crystal & symmetry & case & theory & result & lab value \\
\hline
AlSbSe & P2$_{1}$/m, No. 11 & - & RS-DDH & theoretical E$_{gap}$ 1.86 eV & - \\
A15 Zr$_{3}$Au & - & -2% isotropic strain within the (110) plane & PBEsol & cell volume per atom 19.8 Å³ per atom & unstrained Zr3Au (Pm-3n): volume 20.64 Å³/atom (diffraction) \\
Hf2Zr2NbS10 & P3m1 & at 0.5 GPa & r²SCAN+D3(BJ) & cell volume per atom 21.5 Å³ per atom & - \\
MgTiO$_{3}$ & I4/m, No. 87 & - & r²SCAN & cell volume per atom 13.5 Å³ per atom & MgTiO3 (R-3): volume 10.25 Å³/atom (diffraction) \\
Ho$_{2}$CN$_{2}$O$_{2}$ & P$\bar{3}$m1, No. 164 & under 20 GPa pressure & HSE06 & magnetic moment 1.14 μB per atom & - \\
TaMo$_{4}$ & C2/m, No. 12 & - & r²SCAN & cell volume per atom 16.1 Å³ per atom & - \\
Cs2AuBi & Cmcm & +3% biaxial strain in the (100) plane & PBEsol & orientationally averaged effective hole mass (harmonic average) 1.063 m₀; elastic strain energy 6.654 meV/atom; average in-plane stress (tensile positive) 0.812 GPa & - \\
C15H30InN3O3S3 & P-1 & - & mBEEF & theoretical E$_{gap}$ 4.21 eV & - \\
Ca$_{2}$MoSeO$_{8}$ & I$\bar{4}$, No. 82 & - & PET-MAD-S 1.6 (machine-learned potential) & cell volume per atom 12.7 Å³ per atom & - \\
C$_{6}$H$_{10}$INO$_{2}$ & P$\bar{1}$, No. 2 & under 4 GPa pressure & r²SCAN+D3(BJ) & orientationally averaged effective hole mass (harmonic average) 2.432 m₀ & - \\
ZrSnPtSe$_{6}$ & P3m1, No. 156 & - & rVV10 & cell volume per atom 25.0 Å³ per atom & - \\
BaPd2Sb2 & I4/mmm & +3.6% uniaxial strain along [100], other dimensions held & r²SCAN & theoretical E$_{gap}$ 0.00 eV & - \\